- ScBN2 [R-3m]: DFT (PBE) (remark: doubtful: the cell is unstable against strain in DFT) stiffness matrix element C11 238.9 GPa, stiffness matrix element C12 350.6 GPa, stiffness matrix element C13 110.3 GPa, stiffness matrix element C33 536.1 GPa, stiffness matrix element C44 -21.35 GPa
- Y4Sc2InGaN8 [Cm], -3.6% biaxial strain in the (001) plane: CHGNet 0.3.0 (machine-learned potential) cell volume per atom 12.8 Å³/atom
- TiNbTa2Si8 [C222], -3.6% biaxial strain in the (010) plane: DFT (r2SCAN) calculated band-gap energy 0.00 eV
- ordered Cd0.75Zn0.25S [P-43m], +3% shear strain between [001] and [110]: PET-OMAD-S+D3(BJ) (machine-learned potential) energy relative to the unstrained structure 1.827 meV per atom, shear stress σs 0.869 GPa
- ilmenite-type MnNiO3, -2.4% biaxial strain in the (11-20) plane: MACE-MPA-0+D3(BJ) (machine-learned potential) cell volume per atom 9.6 Å³/atom
- ThCr2Si2-type LaCo2P2 [I4/mmm], spins ferromagnetic: DFT (PBEsol) (remark: doubtful) net spin moment 0.17 μB/atom [measured: LaCo2P2 (I4/mmm): net moment 0.184 μB/atom (at 2 K, from Arrott plots of the magnetisation, on a single crystal)]
- HfNbO4 [I41/a]: DFT (PBEsol) E_form -2.96 eV/atom
- B1 ZrN: PW91 mean density of states in a window of roughly ±0.2 eV centred on EF 0.338 states/eV per atom, average Fermi velocity 10.07 10⁵ m/s
- ZrTiSi2 [Pmmm]: DFT (PBEsol) E_form -0.60 eV/atom
- ScN [P63mc], on the lattice of InN: hybrid DFT (HSE06) calculated minimum vertical band gap 4.211 eV [measured: unstrained ScN (rock-salt, Fm-3m): smallest direct gap 2.1 eV]
- NbMoO5 [Amm2], -1.5% uniaxial strain along [001], other dimensions held: DFT (PBEsol) calculated band-gap energy 0.00 eV
- β-FeB [Pnma], +2.4% biaxial strain in the (100) plane, other dimensions held: DFT (PBE) net spin moment 0.60 μB/atom [measured: unstrained FeB (Pnma): saturation moment per atom 0.56 μB (extrapolated to 0 K)]
- RuCoBr6 [P-31m]: DFT (LDA) (remark: doubtful: the smearing may have much effect on the result) net spin moment 0.11 μB/atom
- Ti2VC3 [I4/mmm]: MACE-MPA-0 (machine-learned potential) cell volume per atom 9.8 Å³/atom
- ordered Si1.5Ge1.5N4 [Pm], +0.75% biaxial strain in the (010) plane: DFT (PBEsol) cell volume per atom 11.7 Å³/atom
- ZrTe2 [P-3m1]: PBE+D3(BJ) mean density of states in a window of roughly ±0.2 eV centred on EF 0.339 states/eV per atom, average Fermi velocity 5.354 10⁵ m/s